orthorhombic Ta5V (#65) by GGA-PBEsol → ρ_calc 15.60 g/cm3, formation energy ΔE_cp relative to the most competing phases 62 meV atom⁻¹, DOS(E_F) 1.37 per eV per atom
Sc5CS4 (I4/m), (001) surface by r²SCAN → electron work function 2.75 eV
La2CuBi4 (P-4m2) by r²SCAN → enthalpy of formation -0.74 eV/atom
cubic ruthenium diselenide (RuSe2) (#205) by r²SCAN → BTE-calculated LTC along the a axis at 300 K using r2SCAN 22.23 W m-1 K-1, r2SCAN lattice thermal conductivity κ_L in the b direction at 300 K from the phonon Boltzmann equation 22.23 W m-1 K-1, κ_ph ∥ c (300 K, BTE, r2SCAN) 22.23 W m-1 K-1, thermal-conductivity-weighted median phonon mean free path at 300 K from r2SCAN BTE calculations 55.9 nm, isotopically pure average lattice thermal conductivity at 300 K (r2SCAN, BTE) 26.86 W m-1 K-1, four-phonon contribution to the total scattering rate of heat-carrying phonons at 300 K (BTE, r2SCAN) 4.9 %
trigonal SrMg2Sb2 (#164) by HSE → magnetization M 0.00 μB/atom
trigonal Ge2Sb2Se5 (#164) by r2SCAN+rVV10 → B_0 41 GPa
orthorhombic La2ZnO4 (#62), temperature: 300 by Boltzmann equation in PET-MAD, on a structure that the potential relaxed and DFT didn't → proportion of lattice thermal conductivity due to interband phonon tunnelling at 300 K (Boltzmann transport, machine-learned interatomic potential) 13.37 %, relative contribution of four-phonon processes to the scattering of heat-carrying modes at 300 K, from the Boltzmann transport equation with a machine-learned potential 7.4 %, Λ at κ_cum/κ_L = 0.5 (MLP-based phonon BTE, 300 K) 22.0 nm, MLIP lattice thermal conductivity in the a direction at 300 K from the phonon BTE 2.82 W m-1 K-1, bb component of the lattice thermal conductivity tensor at 300 K (BTE with MLIP force constants) 4.18 W m-1 K-1, c-axis phonon thermal conductivity κ_ph at T = 300 K (Boltzmann transport equation, MLFF) 1.97 W m-1 K-1
thortveitite (scandium disilicate) by r2SCAN+rVV10 → modulus of elasticity in shear 78 GPa, Young's modulus E 204 GPa; vs measured: Young's modulus 229 GPa (beta (type C), ceramic, 300 K, nanoindentation)
α-zinc pyrovanadate by r2SCAN+rVV10 → volume 12.8 A^3/atom; vs measured: Zn2V2O7 (C2/m): volume 12.71 Å³/atom (diffraction)
monoclinic LaYO2(O2) (#8) by r²SCAN → largest eigenvalue of κ_lat (r2SCAN, phonon BTE, T = 300 K) 9.36 W m-1 K-1, relative increase in r²SCAN κ_lat at T = 300 K on removing phonon-isotope scattering 0.03 %
orthorhombic WRe2B (#63) by r2SCAN, from the optical spectrum → ω_p,intra 4.33 eV
tetragonal BaMnBiF (#129) by r²SCAN → B_0 42 GPa